crystal; space group; theory; result; measured
SrFeZnGa2 intermetallic; #123; r2SCAN; "450 nm reflectance 51 %; 550 nm reflectance 52 %; 633 nm reflectance 55 %; 650 nm reflectance 54 %"; -
Pd2Au6Sn; P42/mnm; r2SCAN; "ε2^inter(3 eV) 9.9; ε2^inter(5 eV) 5.7"; -
Sc2HfRu2 intermetallic; #65; r2SCAN; "electric field gradient Vzz at Sc 1.37 ×10²¹ V/m²; (Vxx − Vyy)/Vzz at the Sc site 0.42; magnitude of the Sc quadrupole coupling constant 7.26 MHz; highest Sc NQR frequency 1.53 MHz; electric field gradient Vzz at Hf -5.77 ×10²¹ V/m²; (Vxx − Vyy)/Vzz at the Hf site 0.11"; -
uranium oxide (UO3); #19; r2SCAN; atomic volume 13.5 A^3/atom; UO3 (Pm-3m): volume 18.06 Å³/atom (diffraction)
lithium plutonium bromide (Li3Pu2Br8); #2; r2SCAN+rVV10; net magnetization 0.85 Bohr magnetons per atom; -
Sr2Cu4BiAs3; P-4m2; r2SCAN; "strontium 4d density of states at the Fermi energy per eV per strontium atom 0.14; copper 3d density of states at the Fermi energy per eV per copper atom 0.14; bismuth 6s density of states at the Fermi energy per eV per bismuth atom 0.027; bismuth 6p density of states at the Fermi energy per eV per bismuth atom 0.46; arsenic 4s density of states at the Fermi energy per eV per arsenic atom 0.028; arsenic 4p density of states at the Fermi energy per eV per arsenic atom 0.36"; -
BaMo2(PO4)3; R-3c; r2SCAN+U; "electric field gradient Vzz at Ba -23.3 ×10²¹ V/m²; (Vxx − Vyy)/Vzz at the Ba site 0.07; magnitude of the Ba quadrupole coupling constant 133 MHz; highest Ba NQR frequency 66.7 MHz; electric field gradient Vzz at Mo -6.22 ×10²¹ V/m²; (Vxx − Vyy)/Vzz at the Mo site 0.48"; -
Ag6Ga2Al intermetallic; #2; r2SCAN; "volume-normalised absorption cross-section of a small spherical particle in water over 400–700 nm 12 μm²/μm³; volume-normalised absorption cross-section of a small spherical particle in water over 700–1350 nm 2.8 μm²/μm³"; -
Sc8CoNi2; C2/m; r2SCAN; "closest Sc–Ni contact distance 2.49 Å; closest Sc–Co contact distance 2.69 Å"; -
Sr4GeP4; #137; r2SCAN+rVV10 shifted to the HSE06 gap; "computed onset–gap separation (E_onset − E_gap) 0.60 eV; absorption threshold for vertical transitions at α = 10 μm⁻¹ 2.15 eV; absorption coefficient at 589 nm from direct transitions 9.1 per μm; ideal solar cell efficiency η (thickness L = 0.5 μm, direct absorption) 18.3 %"; -
Rh2AuGa intermetallic; #123; r2SCAN; atomic volume 14.7 A^3/atom; -
Ir2ZnIn intermetallic; #123; r2SCAN; "magnitude of the In quadrupole coupling constant 9.55 MHz; highest In NQR frequency 1.59 MHz"; -
lanthanum magnesium gold germanide (LaMg2AuGe); #107; r2SCAN; "C11 123 GPa; C12 41.3 GPa; C13 46.6 GPa; C33 122 GPa; C44 42.2 GPa; C66 46.7 GPa"; -
Sr2PdIn2; C2/m; r2SCAN; worst-axis resistivity scaling figure of merit ρ0 × λ 62.8 ×10⁻¹⁶ Ω m²; -
potassium cobalt sulfide (K2Co3S4); #69; r2SCAN; "C11 90.2 GPa; C12 39.2 GPa; C13 10.4 GPa; C22 93.7 GPa; C23 13.0 GPa; C33 31.7 GPa"; -
strontium gallium germanide (Sr8GaGe2); #12; r2SCAN; "electric field gradient Vzz at Ga 4.57 ×10²¹ V/m²; (Vxx − Vyy)/Vzz at the Ga site 0.72; magnitude of the Ga quadrupole coupling constant 18.9 MHz; highest Ga NQR frequency 10.2 MHz; electric field gradient Vzz at Ge 1.89 ×10²¹ V/m²; (Vxx − Vyy)/Vzz at the Ge site 0.60"; -
ScMo3; Immm; r2SCAN; "plasma frequency ωp 5.33 eV; RMS Fermi velocity 4.29 ×10⁵ m/s; ρλ 8.46 ×10⁻¹⁶ Ω m²; min. plasma freq. 4.61 eV; Drude plasma energy (maximum over directions) 6.08 eV; best-axis ρλ 6.94 ×10⁻¹⁶ Ω m²"; -
YSc5Ga6 intermetallic; #71; r2SCAN; "hyperbolic bandwidth 0.00 eV; mean imaginary dielectric constant ε₂ due to interband transitions at wavelengths of 800 to 2500 nm 29"; -
NpBrCl4; P-1; r2SCAN+rVV10; "absolute value of the spin moment μS at the Np site (SOC included) 1.99 Bohr magnetons; net spin moment with SOC 1.89 μB per formula unit"; -
Sc2Ir3Ga5 intermetallic; #36; r2SCAN; atomic volume 16.6 A^3/atom; -
Sr2ZnBiSb; P21/m; r2SCAN+rVV10; "electric field gradient Vzz at Zn -2.80 ×10²¹ V/m²; (Vxx − Vyy)/Vzz at the Zn site 0.00; magnitude of the Zn quadrupole coupling constant 8.27 MHz; highest Zn NQR frequency 2.48 MHz; electric field gradient Vzz at Bi 27.9 ×10²¹ V/m²; (Vxx − Vyy)/Vzz at the Bi site 0.79"; -
Tl2B12H12; #202; r2SCAN; "average Bader charge of Tl 0.81 e; average Bader charge of B 0.50 e; average Bader charge of H -0.64 e"; -
K3MnU2Se6; C2/m; r2SCAN+rVV10; ΔEf -1.49 eV per atom; -
lanthanum platinum gold silicide (LaPt2AuSi); #129; r2SCAN; "volume-normalised absorption cross-section of a small spherical particle in water over 400–700 nm 18 μm²/μm³; volume-normalised absorption cross-section of a small spherical particle in water over 700–1350 nm 7.5 μm²/μm³"; -
Y3Pd4 intermetallic; #148; r2SCAN; C15 -3.8 GPa; -
Pt2RhIn intermetallic; #119; r2SCAN; "closest Pt–In contact distance 2.80 Å; shortest Pt–Pt bond length 2.80 Å; closest Pt–Rh contact distance 2.80 Å"; -
Ba(OH)Br; Pnma; GW (G₀W₀@r2SCAN); computed energy band gap 7.03 eV; -
TaIr2Zn intermetallic; #47; r2SCAN; "tantalum 5d density of states at the Fermi energy per eV per tantalum atom 0.69; iridium 5d density of states at the Fermi energy per eV per iridium atom 0.32; zinc 3d density of states at the Fermi energy per eV per zinc atom 0.012"; -
titanium palladium boride (TiPdB); #63; r2SCAN; "shortest B–B bond length 1.75 Å; closest Ti–B contact distance 2.34 Å; closest Pd–B contact distance 2.36 Å"; -
barium strontium sulfide (BaSrS2); #166; r2SCAN+rVV10; bulk modulus 50 GPa; -
Hf2CrCo3; R-3m; r2SCAN; "magnetization 0.73 T; spin polarization at EF 6 %"; -
rubidium potassium gold arsenide (RbKAuAs); #40; r2SCAN+rVV10; "average Bader charge of Rb 0.73 e; average Bader charge of K 0.76 e; average Bader charge of Au -0.55 e; average Bader charge of As -0.94 e"; -